Calculated properties

Formula, Space group, Case, Method, Minimum direct gap from r²SCAN-based G₀W₀ [eV], Smallest vertical gap minus band gap by single-shot GW on r2SCAN orbitals [eV], experimental value
KF3, R-3m, -, G0W0@r²SCAN, 7.45, 0.02, -
chalcopyrite lithium aluminum telluride, -, start: r²SCAN, G0W0@r²SCAN, 3.73, 0.00, -
NaLaS2, R-3m, -, G0W0@r²SCAN, 4.06, 0.32, -
LuHfTaO6, Pc, start: r²SCAN, G0W0@r²SCAN, 6.15, 0.10, -
Cs3ScCl6, P2_1/c, start: r²SCAN, G0W0@r²SCAN, 7.82, 0.10, -
ZrRhBi, F-43m, start: r²SCAN, G0W0@r²SCAN, 1.64, 0.22, -
smithsonite (zinc carbonate), -, -, G0W0@r²SCAN, 7.90, 0.97, -
LiGe2N3, Cmc2_1, start: r²SCAN, G0W0@r²SCAN, 4.78, 0.00, band gap 4.16 eV